DFT results

r2SCAN+D3(BJ) run on CuPt-ordered Ga2PAs (R3m), +3% uniaxial strain along [0001] finished: strain energy = 9.153 meV atom⁻¹, uniaxial stress σ (positive in tension) = 4.577 GPa
HSE06 run on In2GaP3 (P3m1), lattice fixed to that of In2GaAs3 finished: calculated VBM–CBM gap = 0.82 eV
r2SCAN run on InGaNSb (Pmm2) (remark: doubtful) finished: electronic density of states near the Fermi level (within about 0.2 eV) = 0.280 states/eV per atom
PET-OMat-S (machine-learned potential) run on Cd2SbBr (R-3m) finished: mean atomic volume = 29.3 Å^3/atom
PBEsol run on NaLaRu2O6 (P4/mmm) finished: formation energy per atom = -1.79 eV/atom
GFN1-xTB (tight binding) run on InN (F-43m) finished: mean atomic volume = 17.4 Å^3/atom; vs experiment: InN (P63mc): volume 15.39 Å³/atom (diffraction)
r2SCAN run on TaNbP2 (P-6m2) finished: electronic density of states near the Fermi level (within about 0.4 eV) = 0.213 states/eV per atom
r2SCAN run on LaPbAlNbO6 (F-43m), +1% biaxial strain in the (111) plane finished: mean atomic volume = 12.2 Å^3/atom